1. rutile F2Mg: PET-OMat-S (machine-learned potential) volume 11.4 Å3/atom [experiment: volume = 10.87 Å³/atom (diffraction)]
2. AsLiMn (space group P4/nmm, tetragonal): SevenNet-l3i5 (machine-learned potential) volume 15.6 Å3/atom [experiment: volume = 18.72 Å³/atom (diffraction)]
3. CeZrNi4 (space group F-43m), +3% uniaxial strain along [111]: SevenNet-0 (machine-learned potential) E(ε) − E(0) 4.018 meV/atom, uniaxial stress (+ tensile, − compressive) 2.941 GPa
4. AlNb (space group P4/mmm, tetragonal): GGA-PBE volume 16.8 Å3/atom
5. AlBr3, sheet: GGA-PBEsol lowest ω_opt(Γ) (< 0 if imaginary) 66.87 cm⁻¹
6. CNNbTi (space group P4/mmm, tetragonal): GGA-PBEsol elastic stiffness constant C13 124.4 GPa, elastic stiffness constant C33 675.9 GPa, elastic stiffness constant C44 168.7 GPa, Voigt-Reuss-Hill Poisson ratio ν_VRH 0.228, longitudinal sound speed in the polycrystalline material 9.253 km s⁻¹, polycrystalline transverse sound velocity 5.490 km s⁻¹ [experiment: CNNbTi (alloy, Fm-3m): Poisson's ratio = 0.22 (sound velocity)]
7. Au2BrF (space group I41md, tetragonal): SevenNet-0+D3(BJ) (machine-learned potential) (remark: doubtful: it relaxed to a cell whose proportions differ from the given one's by over 8%) elastic stiffness constant C44 7.40 GPa, Voigt-Reuss-Hill Poisson ratio ν_VRH 0.387, longitudinal sound speed in the polycrystalline material 1.970 km s⁻¹, polycrystalline transverse sound velocity 0.846 km s⁻¹, Debye temperature derived from elastic moduli 105.4 K
8. GaAl4Sb5 (space group R3m): PET-OMat-S+D3(BJ) (machine-learned potential) ΔE_f -0.06 eV/atom
9. AlInP2 (space group P3m1, trigonal): PET-OMat-S (machine-learned potential) bulk modulus 69 GPa
10. Hf3TiAl2C2 (space group P-6m2): PET-MAD-S 1.6 (machine-learned potential) polycrystalline transverse sound velocity 3.604 km s⁻¹, Debye temperature derived from elastic moduli 470.9 K
11. Cd2Ge2P3Cl3 (space group C2/m): optB88-vdW N(E) within ~0.2 eV of E_F 0.289 states/eV per atom
12. CaI2, two-dimensional (2D) nanosheet: GGA-PBEsol E_vac − E_CBM 2.93 eV
13. GaInN2 (space group P3m1, trigonal), +2.4% [0001] uniaxial strain: PBE+D3 lowest ω_opt(Γ) (< 0 if imaginary) 96.88 cm⁻¹
14. GeSiO4 (space group Cmmm): AM05 volume 8.8 Å3/atom
15. AuGaO2 (space group R-3m, rhombohedral): revTPSS (remark: doubtful: it includes the strain energy of another functional's geometry) ΔE_f -1.15 eV/atom
16. Br4K2Pd (space group P4/mmm, tetragonal): TPSS (remark: doubtful: it includes the strain energy of another functional's geometry) ΔE_f -1.23 eV/atom [experiment: formation enthalpy = -938.1 kJ/mol (298 K)]